We ran PBEsol on tetragonal AuIn (P4/nmm) and found that its V/N is 20.6 Å³/atom.
When monoclinic AgNCO (P2₁/m) is calculated with HSE06+D3, the V/N is 16.0 Å³/atom. In the lab, it shows a volume of 14.89 Å³/atom (diffraction).
We ran HSE06 on rhombohedral In₂Ga₃As₂Sb₃ (R3m) (biaxial ε_∥ = -0.5%, (10-10) plane) and found that its V/N is 28.6 Å³/atom.
When rhombohedral HgCd₄SeTe₄ (R3m) (biaxial ε_∥ = +1.5%, (0001) plane) is calculated with PBEsol, the V/N is 33.5 Å³/atom.
We ran rigid-ion Morse (force field) on orthorhombic strontium tin oxide (SrSnO₃) (Cmcm) and found that its V/N is 13.3 Å³/atom. In the lab, SrSnO3 (Pnma) shows a volume of 13.07 Å³/atom (diffraction).
When delafossite YCuO₂ (R-3m) is calculated with r2SCAN, the V/N is 15.3 Å³/atom.
We ran LDA on tetragonal ordered Ga₀.₂₅Al₀.₇₅Sb (I-42m) and found that its V/N is 28.2 Å³/atom.
When Ba2S3 (P-1) is calculated with TM, the V/N is 29.4 Å³/atom.